At the DFT-LDA level, the (11-20) surface plane of Cr2SbTe (P-6m2) (6.0 Å slab) shows a net moment of 1.7 μB/atom.
At the HSE06@PBE level, the (10-10) surface plane of zincite (ZnO) (8.4 Å slab) shows an ionization energy of 7.3 eV. Experimentally, it has an ionisation energy of 7.82 eV ((10-10) face).
At the vdW-DF-cx level, the (11-20) surface plane of ordered In0.5Ga0.5As0.5Sb0.5 (P3m1) (8.6 Å slab) (remark: doubtful: it includes the strain energy of another functional's geometry) shows a surface energy of 0.5 J/m2.
At the HSE06@PBE level, a sheet of In4TeSeS2 (Pm) (1 layer) (remark: doubtful) shows an electron affinity of 4.0 eV.
According to DFT (PBE), the (100) surface plane of ordered Ga0.8Al0.2P (Imm2) (7.8 Å slab) has a mean distance to the nearest neighbour of 2.355 Å, a distance between the film's outermost nuclei of 6.284 Å and a shortest distance between two atoms of 2.340 Å.
At the DFT (PBEsol) level, the (010) surface plane of TiVSi4 (P21/m) (7.1 Å slab) shows a work function of 4.6 eV.
At the DFT (PBEsol) level, Fe substituting for Ga in wurtzite GaAs (P63mc) (5.56% Fe) shows a net spin moment of the cell of 3.002 μB and a largest spin moment on one atom of 2.536 μB.
According to SevenNet-0 (machine-learned potential), a neutral vacant Co site in ZrTiCoSi2 (I-4m2) (25-atom simulation cell, with respect to the elemental phases) has a defect formation energy of 1.7 eV.
At the DFT (PBEsol) level, NaAg3Sb4Se7S (R3m) shows a density of 6.409 g/cm³, a mean distance to the nearest neighbour of 2.799 Å, a lattice constant a of 8.096 Å, a lattice constant c of 19.42 Å, a mean distance from Ag to its 6 nearest neighbours of 2.812 Å and a mean distance from Na to its 6 nearest neighbours of 2.863 Å.
According to DFT (PBE), a neutral In-on-Na antisite in NaInOS (Pmm2) (32-atom cell, from the pure elements) has a defect formation energy of 1.6 eV.
At the r2SCAN meta-GGA level, the (110) surface plane of CsCl-type TlI (11.9 Å slab) shows a mean distance to the nearest neighbour of 3.525 Å, a distance between the film's outermost nuclei of 8.957 Å and a shortest distance between two atoms of 3.499 Å.
According to DFT (PBE), NbTi3Si3Ge (Pm) has a density of states within about 0.4 eV of the Fermi level of 0.573 states/eV per atom.
At the WC level, the (001) surface of PdSe2 (Pa-3) (9.3 Å film) (remark: doubtful: it includes the strain energy of another functional's geometry) shows a surface energy of 0.4 J/m2.
At the rev-vdW-DF2 level, NaYF4 (R-3m) shows a theoretical smallest direct gap of 6.599 eV.
According to DFT (PBEsol), the (100) surface plane of rutile-type SiO2 (4.2 Å slab) has an electron affinity of 4.3 eV. When SiO2 (amorphous) is measured, the electron affinity is 0.9 eV (298 K).
According to DFT-LDA, a neutral interstitial H atom in Al2O3 (R-3) (40-atom supercell, O-rich conditions) has a defect formation energy of 4.2 eV.